Calculated properties

DFT-r2SCAN predicts that the Cu5GeP(1 1 2) surface in P4/mmm, No. 123 has a γ_surf of 0.96 J m⁻². G₀W₀@r²SCAN predicts that eta-MgZn2 in P6_3/mmc, No. 194 has a τe at 2 eV (G₀W₀) of 10.7 fs, an inelastic mean free path (IMFP) of 2 eV electrons from G₀W₀ of 11.0 nm, an inelastic mean free path (IMFP) of 5 eV electrons from G₀W₀ of 2.8 nm, an inelastic lifetime τ of 2 eV holes in the G0W0 approximation of 12.7 fs and a G0W0 hole inelastic mean free path at 2 eV of 11.2 nm. DFT-r2SCAN predicts that LaNiTeO6 in C2, No. 5 (remark: the magnetic order is undecided) has a total magnetic moment per atom of 0.11 μ_B/atom. an optimally tuned hybrid with spin-orbit coupling predicts that CsLa2Ti2NbO10 in P4mm, No. 99 has a calculated VBM–CBM gap of 3.90 eV. Experimentally, CsLa2Ti2NbO10 (Dion-Jacobson layered perovskite, P4/mmm) has an optical gap of 3.85 eV (powder, direct-gap Tauc plot, slightly oxygen-deficient, UV-vis reflectance Tauc plot). DD-RSH-CAM with spin-orbit coupling predicts that Y2TeO6 in P2_12_12_1, No. 19 has a calculated Eg^dir − Eg (DD-RSH-CAM) of 0.05 eV. DFT-r2SCAN gives the ZrFe3Ge2(2 1 0) surface in P2_1/m, No. 11 a WF of 4.52 eV. Boltzmann equation in PET-MAD, on a structure that the potential relaxed and DFT didn't predicts that CdZnS2 in R3m, No. 160 (temperature: 300) has an orientationally averaged κph at T = 300 K from the BTE with MLIP force constants of 9.24 W/(m K), a highest principal lattice thermal conductivity at 300 K from the Peierls–Boltzmann equation with a machine-learned force field of 9.43 W/(m K), a phonon thermal conductivity κph in the direction where it is lowest, from the Boltzmann equation with an ML potential at 300 K of 8.87 W/(m K), a κph anisotropy ratio (max/min, 300 K, MLFF + BTE) of 1.06, an orientation-averaged phonon thermal conductivity at 300 K excluding phonon-isotope scattering (BTE with MLIP force constants) of 9.66 W/(m K) and a MLIP-BTE average phonon linewidth normalized by frequency at 300 K of 1.90 %. Meep, on r²SCAN+rVV10 with the gap of G₀W₀@r²SCAN gives Sc2GeO5 in C2/c, No. 15 (gap: G0W0, wavelength: 193, period: 100, width: 30, height: 150) a 193 nm extinction ratio as a wire-grid polarizer of 0.0 dB and a transmittance of the wire-grid polariser at a wavelength of 193 nm of 96 %. Meep, on r²SCAN+U with the gap of HSE06 predicts that double perovskite Sr2CuTeO6 has a 193 nm extinction ratio as a wire-grid polarizer of 12.7 dB and a transmittance of the wire-grid polariser at a wavelength of 193 nm of 49 %. Meep, on r²SCAN with the gap of HSE06 predicts that MgZn3Te4 in I-42m, No. 121 has an efficiency of one zone of a flat lens at a wavelength of 633 nm of 76.5 %. DFT-r2SCAN predicts that SrB2O4 in Pbcn, No. 60 has a formation energy of -2.92 eV/atom. r²SCAN, with independent particles gives BaLaO in P4/nmm, No. 129 an Im(ñ) of the film at 365 nm of 1.03 and a Re(ñ) of the film at 365 nm of 1.19. r²SCAN+rVV10 predicts that SrAu2SiSe4 in C222_1, No. 20 (remark: without LO-TO splitting) has an ω_max(Γ) of 408 1/cm. DFT-HSE06 predicts that CaGd2Te4 in P2/m, No. 10 has a calculated smallest valence-to-conduction band separation at the same k-point of 1.29 eV and a calculated energy gap including spin-orbit interaction of 1.03 eV. HSE06, on the structure from r²SCAN, of the electrons alone, at long wavelengths predicts that Au8GeS6 in Pna2_1, No. 33 has a refractive index n (HSE06) of 2.814 and a HSE06 birefringence of 0.191. DFT-r2SCAN predicts that HfWSi in P-62m, No. 189 has an elastic shear modulus of 101 GPa and a Young modulus of 262 GPa. Meep, on r²SCAN gives ScPt2Si in Cmcm, No. 63 a 365 nm extinction ratio as a wire-grid polarizer of 30.6 dB and a transmittance of the wire-grid polariser at a wavelength of 365 nm of 65 %. DFT-r2SCAN predicts that Ti3ON in C2/m, No. 12 has a plasma frequency anisotropy ωp,mid/ωp,max along the principal axes of 0.70, a solar absorptance of a flat surface of 40 %, a visible light transmission (VLT) at 10 nm film thickness of 20 %, a LSPR quality factor −ε′/ε″ (λ = 633 nm) of 0.00, a R at 633 nm of 58 % and a 633 nm reflectivity contrast between light polarizations of 6 points. the Boltzmann equation for a metal (r²SCAN, scaled by Ziman's formula, with PBEsol's spin-orbit correction) gives HfTi2P in Cmcm, No. 63 a r2SCAN Ziman electron-phonon resistivity at 77 K, SOC-corrected where applicable of 5.07 μΩ-cm. DFT-HSE06 predicts that BeAl2SiN4 in Pc has a calculated VBM–CBM gap of 6.42 eV. r²SCAN, from the optical spectrum predicts that Zr2CN in R-3m, No. 166 has a free-carrier plasma frequency ωp of 6.58 eV. harmonic phonons in HSE06 (as a correction to r²SCAN's) gives delafossite CuGaO2 in R-3m (element: Cu) a lowest zone-center optical phonon frequency (HSE06, imaginary shown as negative) of 130 1/cm, an ω_max(Γ) (HSE06, no LO-TO splitting) of 729 1/cm, a wavenumber of the softest cell-doubling phonon with the HSE06 hybrid functional (negative when imaginary) of 51 1/cm, a largest imaginary phonon frequency (HSE06, given as negative, 0 if none) of 0 1/cm, a maximum phonon frequency (HSE06) of 771 1/cm and an average phonon frequency (HSE06) of 349 1/cm. Measurements on it find a highest zone-centre phonon of 729 cm⁻¹ (rhombohedral delafossite, Raman spectroscopy). r²SCAN with the coupling to phonons gives Al3Ge in Pm-3m a r2SCAN electronic specific heat coefficient γ, including any spin-orbit correction of 7.35 mJ/(mol K²). r²SCAN+rVV10 gives NdYI3 in C2/m a phononic thermal conductivity κph parallel to the crystallographic a axis at 300 K from the BTE at the r2SCAN level of 0.69 W/(m K), a κL along b at 300 K (r2SCAN, phonon BTE) of 3.19 W/(m K), a c-axis lattice thermal conductivity at 300 K from the Boltzmann transport equation with r2SCAN of 1.06 W/(m K), a phonon mean-free-path at a normalised accumulated thermal conductivity of 0.5 at 300 K (Peierls–Boltzmann equation, r²SCAN) of 20.8 nm, an isotopically pure average lattice thermal conductivity at 300 K (r2SCAN, BTE) of 1.87 W/(m K) and a r2SCAN BTE 4ph share of heat-carrying phonon scattering at T = 300 K of 5.7 %. DFT-r2SCAN gives Y2IrZn in P21/m an electrical resistivity at 300 K of 48.1 μΩ-cm. DFT-r2SCAN gives ZnBe3Te4 in P-43m, No. 215 an electronic contribution to the dielectric constant from r2SCAN of 7.11. DFT-HSE06 predicts that AlGeTe3 in P-31m, No. 162 has a calculated smallest valence-to-conduction band separation at the same k-point of 1.79 eV. r²SCAN+D4 gives Bi10Te3 in R-3m, No. 166 a r2SCAN BTE 4ph share of heat-carrying phonon scattering at T = 300 K of 27.1 % and a phonon mean-free-path at a normalised accumulated thermal conductivity of 0.5 at 300 K (Peierls–Boltzmann equation, r²SCAN) of 17.2 nm. r²SCAN+U predicts that Ga2V3O8 in C2/c, No. 15 has a calculated VBM–CBM gap of 0.48 eV. DFT-r2SCAN predicts that Zr4C2O in C2/m, No. 12 has an elastic shear modulus of 108 GPa and a Young modulus of 268 GPa. r²SCAN+rVV10 predicts that Cu2MgSiSeS3 in Pmn2_1, No. 31 has a mean atomic volume of 19.2 Å^3/atom. r²SCAN+rVV10 gives Ca3Al2As4 in C2/c, No. 15 a formation energy of -1.15 eV/atom.